Formula & Space group & Case & lab value & Theory & Remark & Result \\
\hline
AgAu$_3$Sc$_2$ & - & (110) film, roughly 12 angstroms thick & - & r2SCAN meta-GGA & - & near-Fermi-level density of states (DOS, window half-width ≈ 0.2 eV) 0.525 states/eV per atom \\
GaIn$_4$Te$_3$Se$_2$ & R-3m, no. 166 & - & - & PET-OMat-S (machine-learned potential) & - & enthalpy of formation -0.33 eV atom⁻¹ \\
InPt$_2$Sr$_2$ & C2/c, no. 15 & (010) face, film thickness 8.9 Å & - & HSE06 hybrid DFT & - & WF 3.06 eV \\
Cd$_3$MgSTe$_3$ & R3m, no. 160 & (11-20) face, film thickness 8.9 Å & - & DFT-LDA & - & ionization potential (IP) 5.67 eV \\
Hf2TaGe6 & C222 & (001) surface, 20.7 Å film & - & DFT (PBEsol) & - & E$_{surf}$ 1.79 J/m^2 \\
Mg$_2$PbSn$_2$Se$_2$Te$_3$ & Immm, no. 71 & - & - & DFT (PBEsol) & - & hole conductivity effective mass (directional harmonic mean) 0.127 m0 \\
L12 PtFe$_3$ & - & Ti$_\text{Pt}$, site fraction 1/8 & - & DFT (PBEsol) & doubtful & near-Fermi-level density of states (DOS, window half-width ≈ 0.4 eV) 1.264 states/eV per atom; spin polarization P close to the Fermi level -24.96 %; total spin moment per cell 60.77 μ_B; maximum spin magnetic moment on a single atom 2.524 μ_B \\
V3Cr2 & I4/mmm & W substituting for Cr, 1 in 10 & - & r2SCAN meta-GGA & - & near-Fermi-level density of states (DOS, window half-width ≈ 0.4 eV) 1.162 states/eV per atom \\
CoBaF$_6$ & R-3m, no. 166 & - & - & DFT (PBEsol) & doubtful; without LO-TO splitting & highest-frequency Γ mode without LO–TO splitting 606 cm-1 \\
In$_5$Cl$_3$I$_2$ & C2/m, no. 12 & - & - & DFT-LDA & doubtful: it includes the strain energy of another functional's geometry & enthalpy of formation -0.82 eV atom⁻¹ \\
Ga5AlP4Sb2 & Pmm2 & Ge substituting for P (next to 4 Ga), 1 in 8 & - & r2SCAN meta-GGA & doubtful & total spin moment per cell 0.333 μ_B; maximum spin magnetic moment on a single atom 0.053 μ_B \\
BaMgO2 & Pnma & (010) surface, 6.9 Å film & - & MACE-MPA-0 (machine-learned potential) & doubtful: the cells may differ in a second way, such as a distortion that only some of them made, so their differences needn't come from the stated change & E$_{surf}$ 0.59 J/m^2 \\
Au$_2$Pd$_3$Cr & P2/m, no. 10 & Fe$_\text{Cr}$, site fraction 1/4 & - & SevenNet-l3i5 (machine-learned potential) & - & energy of substitution 0.53 eV \\
strontium orthostannate (Sr$_2$SnO$_4$) & P4$_2$/ncm, no. 138 & Ge$_\text{Sn}$, site fraction 1/4 & undoped Sr2SnO4 (Cmce): optical gap 4.6 eV (roughly, at an unstated temperature, by optical absorption) & HSE06 hybrid DFT & doubtful: this method may have relaxed the cell to another structure than the given one & calculated width of the largest electronic gap close to E$_F$ 4.573 eV; calculated E$_{gap}$ (HOMO-LUMO) 4.573 eV \\
Pd$_5$Pt & P-6m2, no. 187 & (11-20) face, film thickness 5.4 Å & - & HSE06 hybrid DFT & doubtful: it includes the strain energy of another functional's geometry & E$_{surf}$ 1.65 J/m^2 \\
Pt$_6$CrNb & P4/mmm, no. 123 & neutral Vac$_\text{Nb}$, 32-atom cell, μ$_i$ = μ$_i$(pure element) & - & r2SCAN meta-GGA & - & energy of formation 3.30 eV \\
Hf$_2$CN & R3m, no. 160 & Si$_\text{C}$, site fraction 1/7 & - & HSE06 hybrid DFT & - & near-Fermi-level density of states (DOS, window half-width ≈ 0.4 eV) 0.251 states/eV per atom \\
Nb2Au & P4/nmm & (100) surface, 10.1 Å film & - & DFT-LDA & - & near-Fermi-level density of states (DOS, window half-width ≈ 0.2 eV) 0.965 states/eV per atom \\
(100)-oriented CsRbSb2S4 surface & C2 & 11.8 Å film & - & r2SCAN meta-GGA & - & E$_{surf}$ 0.22 J/m^2 \\
AlPtCoTi & I-4m2, no. 119 & neutral Vac$_\text{Pt}$, 32-atom simulation cell & - & r2SCAN meta-GGA & - & near-Fermi-level density of states (DOS, window half-width ≈ 0.4 eV) 0.403 states/eV per atom \\
Rh$_2$PuSi$_2$ & I4/mmm, no. 139 & Al$_\text{Si}$, site fraction 1/10 & - & DFT (PBEsol) & not the ground state & near-Fermi-level density of states (DOS, window half-width ≈ 0.4 eV) 1.573 states/eV per atom; spin polarization P close to the Fermi level 71.76 %; total spin moment per cell 26.79 μ_B; maximum spin magnetic moment on a single atom 4.866 μ_B \\
BiFePb$_2$O$_6$ & C2/m, no. 12 & (010) face, film thickness 5.7 Å & - & r2SCAN meta-GGA & not the ground state & ionization potential (IP) 5.75 eV \\
MgCdO2 & I-42d & - & - & DFT (PBEsol) & - & calculated width of the largest electronic gap close to E$_F$ 1.143 eV; calculated E$_{gap}$ (HOMO-LUMO) 1.143 eV \\
CrB-type niobium monoboride & - & - & - & HSE06 hybrid DFT & - & near-Fermi-level density of states (DOS, window half-width ≈ 0.4 eV) 0.200 states/eV per atom \\
Mg2La3Au3Sn & Amm2 & (010) surface, 19.6 Å film & - & DFT (PBEsol) & - & near-Fermi-level density of states (DOS, window half-width ≈ 0.2 eV) 0.721 states/eV per atom \\
Al$_5$In & P4/mmm, no. 123 & Si$_\text{Al}$ (site 1 of 3), site fraction 1/20 & - & r2SCAN meta-GGA & - & relative variation of the volume per atom -0.741 % \\
MnI$_2$O$_6$ & P2$_1$, no. 4 & - & ordered moment 4.47 μB (for Mn, 1.6 K, neutron powder diffraction) & HLE17 & not the ground state & maximum spin magnetic moment on a single atom 4.631 μ_B \\
Ga$_6$AsP$_5$ & R3, no. 146 & - & - & B1WC & - & median energy of optical transitions 5.205 eV \\
In$_5$AsSb$_4$ & Imm2, no. 44 & (100) face, film thickness 9.1 Å & - & DFT (PBEsol) & - & EA 3.87 eV \\
W4STe7 & Pm & neutral W interstitial, 24-atom cell & - & r2SCAN+rVV10 & - & largest displacement magnitude among host-lattice atoms 1.500 angstrom \\
Pd3In & Pm-3m & Be substituting for Pd, 1 in 24 & - & HSE06 hybrid DFT & - & energy of substitution -0.35 eV \\
Ti$_2$ScCa$_2$BaO$_9$ & P-3m1, no. 164 & - & - & HSE06 hybrid DFT & - & calculated E$_g$ 0.00 eV \\